First-principles data

## tetragonal TiPd2 (No. 139), +2% strain applied along the [100] axis
PET-OMAD-S (machine-learned potential) results
remark: without LO-TO splitting
highest phonon wavenumber at q = 0 (without LO–TO splitting): 210 1/cm

## Pt3Mg (Pm-3m)
LDA results
average volume per atom: 15 Å^3/atom
experiment: Pt3Mg (P4/mmm): volume = 14.00 Å³/atom (diffraction)

## orthorhombic Cs2HgClBr3 (No. 71)
optB88-vdW results
average volume per atom: 38 Å^3/atom

## orthorhombic Ru3PtAl4 (No. 47)
PET-OMat-S (machine-learned potential) results
remark: without LO-TO splitting
highest phonon wavenumber at q = 0 (without LO–TO splitting): 342 1/cm

## cubic FrCsAgGaF6 (No. 216)
r2SCAN+D3(BJ)-ATM results
remark: doubtful
directional harmonic mean hole mass ⟨1/m_h*⟩⁻¹: 2.444 m0

## monoclinic ordered ZnSe0.2S0.6Te0.2 (No. 8)
PBEsol results
calculated density: 4.890 g/cm^3
mean nearest-neighbor separation: 2.363 Å
lattice parameter a: 20.41 Å
lattice constant b: 3.930 Å
length of lattice vector c: 5.538 Å
cell angle beta (conventional cell): 105.7 deg

## rhombohedral ordered In0.25Ga0.5Al0.25P (No. 160)
MS2 results
remark: doubtful: it includes the strain energy of another functional's geometry
ΔH_f: -0.4 eV atom⁻¹

## CsRbH2Br4 (I422), on the lattice of CsRbH2Cl4
evGW0@r2SCAN results
calculated min. direct gap: 7.341 eV

## tetragonal Al2Si (No. 129)
r²SCAN results
average volume per atom: 16 Å^3/atom

## InSnS3 (P-31m)
r2SCAN+D3(BJ) results
lattice parameter a: 6.497 Å
length of lattice vector c: 6.717 Å
calculated density: 4.459 g/cm^3
mean nearest-neighbor separation: 2.473 Å

## tetragonal ordered Cs0.5Na0.5MgAs (No. 99)
r2SCAN+D4 results
low-frequency dielectric constant: 12

## CdNi2AuN (P4/mmm)
PET-OMat-S (machine-learned potential) results
average volume per atom: 14 Å^3/atom

## Nb4Au (I4/m)
SOGGA11 results
average volume per atom: 18 Å^3/atom

## hexagonal Mg2ZnBN3 (No. 194)
rSCAN results
average volume per atom: 12 Å^3/atom

## orthorhombic FrLiZnTeSe (No. 20)
r2SCAN+SOC results
ΔH_f: -1.1 eV atom⁻¹

## tetragonal AgIn3Sb2Te2 (No. 115)
optB88-vdW results
remark: without LO-TO splitting
highest phonon wavenumber at q = 0 (without LO–TO splitting): 173 1/cm